Computed values

When MgO2Zn (space group R3m) is calculated with PBE, the volume is 12 Å3/atom.

We ran LDA on YSb (yttrium antimonide) (space group Immm) and found that its volume is 28 Å3/atom. Measurements on YSb (Fm-3m) find a volume of 29.28 Å³/atom (diffraction).

When B2 MnV is calculated with PBE, the volume is 12 Å3/atom. As measured, MnV (Pm-3m) has a volume of 12.19 Å³/atom (diffraction).

When AsGaInSb (space group P3m1) is calculated with PBEsol, the volume is 28 Å3/atom.

We ran r2SCAN on Cd2HgSTe2 (space group Imm2) and found that its volume is 32 Å3/atom.

When HfS4Sn (space group C2/m) is calculated with PBE+D3(BJ), the volume is 22 Å3/atom.

When C3GeSi3Sn (space group Cm) is calculated with r2SCAN, the volume is 14 Å3/atom.

We ran PBEsol on damiaoite (In2Pt) and found that its volume is 22 Å3/atom. Experiment gives In2Pt (Fm-3m) a volume of 21.37 Å³/atom (diffraction).

When Cs2Se3 (space group Cmc21) is calculated with PBEsol, the volume is 36 Å3/atom. When it is measured, the volume is 37.86 Å³/atom (diffraction).

We ran LDA on zinc-blende GeSi and found that its volume is 21 Å3/atom.

When LaTh3Zn2 (space group Fmm2) is calculated with PBEsol, the volume is 26 Å3/atom.

We ran rev-vdW-DF2 on MoSe2Te2Zr (space group Pm) and found that its volume is 25 Å3/atom.

When wurtzite AlAs (space group P63mc) is calculated with SevenNet-l3i5 (machine-learned potential), the volume is 24 Å3/atom. Measurements on AlAs (F-43m) find a volume of 22.67 Å³/atom (diffraction).

We ran PBEsol on AuCuInLu (space group F-43m) and found that its volume is 18 Å3/atom.

We ran SevenNet-0 (machine-learned potential) on chalcopyrite-type zinc silicon phosphide and found that its volume is 19 Å3/atom.

We ran PBEsol on CoNiSi4 (space group P4/mmm) and found that its volume is 13 Å3/atom.